{"compound": "Rb2HfTe3O12", "space_group": "R-3m", "method": "r2SCAN", "theoretical E_gap [eV]": 2.40}
{"compound": "Mg3P2", "space_group": "P4_2/nmc", "lab value": "Mg3P2 (Ia-3): band gap 1.6 eV (approximate value)", "method": "r²SCAN+rVV10", "theoretical E_gap [eV]": 1.78}
{"compound": "chalcopyrite CuGaTe2", "lab value": "band gap 1.24 eV (chalcopyrite, direct)", "method": "DD-RSH-CAM with spin-orbit coupling", "theoretical E_gap [eV]": 1.47}
{"compound": "CdZnTeSe", "space_group": "R3m", "method": "HSE06+D3", "theoretical E_gap [eV]": 1.72}
{"compound": "SnS2", "space_group": "R-3m", "lab value": "SnS2 (2H polytype, hexagonal layered, P-3m1): band gap 2.25 eV (single crystal, 300 K, FTIR optical absorption)", "method": "an optimally tuned hybrid with spin-orbit coupling", "theoretical E_gap [eV]": 2.49}
{"compound": "Ba3BiN", "space_group": "P6_3/mmc", "method": "HSE06", "theoretical E_gap [eV]": 1.47}
{"compound": "Tl2Te3", "space_group": "C2/c", "lab value": "band gap 0.68 eV", "method": "HSE06", "theoretical E_gap [eV]": 1.10}
{"compound": "Y5Pt2O12", "space_group": "C2/m", "method": "HSE06", "theoretical E_gap [eV]": 0.00}
{"compound": "Mn2VO5", "space_group": "Pnma", "method": "r2SCAN", "theoretical E_gap [eV]": 0.00}
{"compound": "GaNbI8", "space_group": "Cmcm", "method": "r²SCAN+U", "theoretical E_gap [eV]": 1.07}
{"compound": "SrAlTaO5", "space_group": "C2/c", "method": "r2SCAN", "theoretical E_gap [eV]": 4.44}
{"compound": "Rb2Cd3In", "space_group": "Pmma", "method": "r2SCAN", "theoretical E_gap [eV]": 0.00}
{"compound": "CuMgInTe3", "space_group": "C222_1", "method": "HSE06", "theoretical E_gap [eV]": 1.46}
{"compound": "ordered Mg0.8Hg0.2Se", "space_group": "R3m", "method": "DD-r²SCANH with spin-orbit coupling", "theoretical E_gap [eV]": 2.10}
{"compound": "spinel MgSc2Te4", "method": "HSE06", "theoretical E_gap [eV]": 1.13}
{"compound": "Ba4InTaO8", "space_group": "Cmmm", "method": "HSE06", "theoretical E_gap [eV]": 4.88}
{"compound": "AgZn2AlS4", "space_group": "I-4", "method": "HSE06", "theoretical E_gap [eV]": 2.96}
{"compound": "ordered Hf0.75Zr0.25N", "space_group": "Pm-3m", "method": "r2SCAN", "theoretical E_gap [eV]": 0.00}
{"compound": "Ca7W4O19", "space_group": "C2/m", "method": "HSE06", "theoretical E_gap [eV]": 4.18}
{"compound": "β-Si3N4", "space_group": "P6_3/m", "lab value": "Si3N4 (amorphous): band gap 5.0 eV (approximate value)", "method": "HSE06", "theoretical E_gap [eV]": 5.77}
{"compound": "TaVO5", "space_group": "P2_12_12_1", "method": "DD-r²SCANH with spin-orbit coupling", "theoretical E_gap [eV]": 4.54}
{"compound": "Ga2Al4O9", "space_group": "C2/m", "method": "HSE06", "theoretical E_gap [eV]": 5.55}
{"compound": "Pt2CuAl", "space_group": "P4/mmm", "method": "r2SCAN", "theoretical E_gap [eV]": 0.00}
{"compound": "rock-salt KBr", "lab value": "band gap 7.6 eV", "method": "DD-RSH-CAM with spin-orbit coupling", "theoretical E_gap [eV]": 7.72}